At the HSEsol level, monoclinic ZnSn2PbS4 (No. 8) shows a V/N of 24.3 Å³/atom. According to DFT (PBEsol), tetragonal Mg2NF (No. 141) (-2% biaxial strain in the (110) plane) has a computed direct gap Eg,dir of 2.372 eV. At the DFT-LDA level, tetragonal In3CuSb2S2 (No. 115) shows a V/N of 26.6 Å³/atom. According to DFT (PBEsol), orthorhombic Cd4ZnSSe4 (No. 44) (+4.5% shear strain between [100] and [010]) has a lowest Γ-point phonon frequency excluding acoustic modes (imaginary reported as negative) of 33.56 1/cm. According to DFT (PBEsol), monoclinic zinc tungsten oxide (No. 13) has a lowest Γ-point phonon frequency excluding acoustic modes (imaginary reported as negative) of 87.32 1/cm. At the DFT (PBEsol) level, L10 manganese aluminum shows a magnetic moment per atom of 1.13 μ_B/atom. According to DFT (PBEsol), cubic HfGe (No. 225) has a mean density of states in a window of roughly ±0.4 eV centred on EF of 0.270 states/eV per atom, an arithmetic mean of the Voigt and Reuss shear moduli of 47.12 GPa, an E_VRH of 125.8 GPa, a C11 of 298.6 GPa, a C12 of 40.78 GPa and a C44 of 20.24 GPa. At the hybrid DFT (HSE06) level, orthorhombic Pb4SeTe3 (No. 65) shows an E_f of -0.49 eV atom⁻¹. According to DFT (PBEsol), Ti2Bi5Se12 (C2/m) has a B0 of 44 GPa. In the lab, CaCO3 (R-3c) at ambient pressure shows a Young's modulus of 88.3 GPa (polycrystal, 298 K, pressed powder compact, extrapolated to zero porosity, four-point beam flexure). In the lab, CaCO3 (calcite, R-3c) at ambient pressure shows a shear modulus of 32 GPa (298 K, polycrystalline average), a C11 of 137.4 GPa (single crystal, 298 K), a C12 of 53.9 GPa and a C13 of 51.1 GPa. At the DFT (PBEsol) level, calcite (calcium carbonate) (at 2.5 GPa) shows an arithmetic mean of the Voigt and Reuss shear moduli of 33.39 GPa, an E_VRH of 89.46 GPa, a C11 of 173.9 GPa, a C12 of 77.51 GPa and a C13 of 72.07 GPa. At the PET-MAD-S 1.6 (machine-learned potential) level, tetragonal Al4NP2As (No. 115) shows a C44 of 74.61 GPa, a Poisson's ratio (Hill) of 0.241, a HV (empirical estimate) of 8.933 GPa, a longitudinal acoustic velocity (polycrystalline average) of 7.609 km s⁻¹, a shear sound speed (polycrystalline) of 4.445 km s⁻¹ and a Debye temperature ΘD from the average sound velocity of 560.6 K. According to r²SCAN+SOC, orthorhombic AlIrMo (No. 74) has a V/N of 14.7 Å³/atom. According to hybrid DFT (HSE06), hexagonal AlHfTi6 (No. 187) (-0.5% biaxial strain in the (0001) plane) (remark: without LO-TO splitting) has a highest phonon wavenumber at q = 0 (without LO–TO splitting) of 290 1/cm. Measurements on BP (F-43m) find a smallest direct gap of 4.25 eV (film, photo- and electroreflectance). At the DFT-LDA level, zincblende boron monophosphide (No. 216) (-1% uniaxial strain along [110]) shows a computed direct gap Eg,dir of 3.280 eV. At the DFT-LDA level, tetragonal Cd2GeSiAs4 (No. 82) shows an E_f of -0.08 eV atom⁻¹. At the DFT (PBEsol) level, hexagonal Al3Cu2PtZr3 (No. 189) shows an electron-phonon resistivity at 300 K of 54.9 micro-ohm cm. According to DFT (PBEsol), cubic AgAuIn2 (No. 225) (remark: without LO-TO splitting) has a highest phonon wavenumber at q = 0 (without LO–TO splitting) of 104 1/cm. At the hybrid DFT (HSE06) level, tetragonal Pt3Re (No. 139) shows a computed band-gap energy of 0.00 eV. According to vdW-DF-C09, trigonal IrBaSiO6 (No. 149) has a magnetic moment per atom of 0.14 μ_B/atom. According to DD-r²SCANH, rhombohedral W2V2O11 (No. 166) (on the lattice of Ta2W2O11) has a computed band-gap energy of 1.92 eV. Experimentally, MgF2 (P42/mnm) has a band gap of 12.0 eV. According to DFT-LDA, cubic magnesium difluoride (No. 227) has a computed direct gap Eg,dir of 6.560 eV. According to HISS, cubic CuIrZrMg (No. 216) has a V/N of 16.2 Å³/atom. At the AM05 level, orthorhombic Al3InP2Sb2 (No. 35) shows an electron band mass of 0.17 m_e. According to DFT (PBEsol), monoclinic Ga3InY4Se2 (No. 6) has a longitudinal acoustic velocity (polycrystalline average) of 4.759 km s⁻¹, a shear sound speed (polycrystalline) of 2.795 km s⁻¹ and a Debye temperature ΘD from the average sound velocity of 327.7 K. At the r²SCAN+D4 level, Cs3AgO (P63/mmc) shows a frequency of the highest optical mode at Γ in the computed cell of 315.4 1/cm. According to DFT (r2SCAN), hexagonal Al2Rh3Ba (No. 191) has a (ρλ)_c of 7.293 10⁻¹⁶ Ω m². At the hybrid DFT (HSE06) level, tetragonal Ga5CuY (No. 123) shows a V/N of 18.1 Å³/atom. At the RPA@r²SCAN level, monoclinic Au4ScY (No. 12) (remark: doubtful: it includes the strain energy of another functional's geometry) shows an E_f of -0.85 eV atom⁻¹. At the PET-OMat-S (machine-learned potential) level, tetragonal GaInMn2 (No. 123) shows an arithmetic mean of the Voigt and Reuss shear moduli of 51.88 GPa, an E_VRH of 129.2 GPa, a C11 of 177.0 GPa, a C12 of 41.11 GPa, a C13 of 54.12 GPa and a C33 of 116.6 GPa. At the hybrid DFT (HSE06) level, tetragonal AlHfC2 (No. 123) shows a C13 of 105.4 GPa, a C33 of 335.5 GPa, a C44 of 73.65 GPa, a Poisson's ratio (Hill) of 0.283, a longitudinal acoustic velocity (polycrystalline average) of 6.357 km s⁻¹ and a shear sound speed (polycrystalline) of 3.499 km s⁻¹. According to DFT (PBEsol), cubic AuPdTi6 (No. 200) has a V/N of 15.8 Å³/atom. According to LC-ωPBE+SOC, Sn4SSe3 (R-3m) (-1.2% uniaxial strain along [1-100]) (remark: doubtful: the cells may be in different spin or electronic states, so their differences needn't come from the stated change) has an E_strain of 5.930 meV atom⁻¹ and a uniaxial stress σ (positive in tension) of -0.708 GPa.